DFT results

monoclinic C18H8N4O2 [C2/m, no. 12], at 6 GPa
functional: B1WC
theoretical minimum direct band gap: 2.408 eV

cubic NaBaZnBi [F-43m, no. 216]
functional: DFT-HSE06
theoretical bandgap energy: 0.9 eV

rhombohedral ZnB2GeO6 [R-3, no. 148]
functional: DFT-r2SCAN
calculated density: 4.843 g/cc
average nearest-neighbor distance: 1.505 Å
cell length a: 4.594 Å
c-axis lattice parameter: 14.39 Å
mean distance d_avg of the 6 nearest atoms from the Zn site: 2.127 Å

monoclinic SiTe [C2, no. 5], uniaxial strain ε = -0.5% along [100]
functional: DFT (LDA)
theoretical bandgap energy: 0.2 eV
measured: unstrained SiTe (amorphous): optical gap 1.24 eV (mobility edge to mobility edge transition, pump-probe reflectivity)

tetragonal C4H8I4Sn [P-421c, no. 114], (110) in-plane biaxial strain of +1.5%
functional: r2SCAN+D3(BJ)-ATM
average volume per atom: 19 A^3/atom
measured: unstrained C4H8I4Sn (P-421c): volume 19.25 Å³/atom (298 K, diffraction)

cubic Rh [Fm-3m, no. 225], ε_biax = +2% in the (110) plane, all other strains zero
functional: AM05
near-Fermi-level density of states (DOS, window half-width ≈ 0.2 eV): 1.379 states/eV per atom
mean carrier speed at the Fermi energy: 5.835 10⁵ m/s
strain energy: 22.06 meV/atom
average in-plane stress (tensile positive): 12.93 GPa

rhombohedral Ta2MoCo9 [R3m, no. 160]
functional: EAM (force field)
C44: 52.94 GPa
ν (Hill average): 0.370
polycrystalline longitudinal sound velocity: 4.900 km s⁻¹
aggregate shear-wave velocity VS: 2.225 km s⁻¹
elastic-constant Debye temperature TD: 324.4 K

tetragonal ScPTe [P4/nmm, no. 129]
functional: r2SCAN+SOC
average volume per atom: 23 A^3/atom

Fe7Mn3 [P3m1], +4.5% shear strain between [0001] and [11-20]
functional: DFT-r2SCAN
near-Fermi-level density of states (DOS, window half-width ≈ 0.2 eV): 1.206 states/eV per atom
strain energy: 10.63 meV/atom
shear stress: 7.379 GPa

trigonal ThCu2As2 [P-3m1, no. 164]
functional: DFT-HSE06
theoretical bandgap energy: 0.3 eV

triclinic C4H12Sb10S8 [P-1, no. 2], at 2 GPa
functional: HSE06+D3
remark: doubtful: the cell isn't fully relaxed
average volume per atom: 18 A^3/atom

YFeGe [P4/nmm]
functional: DFT-PBEsol
average volume per atom: 18 A^3/atom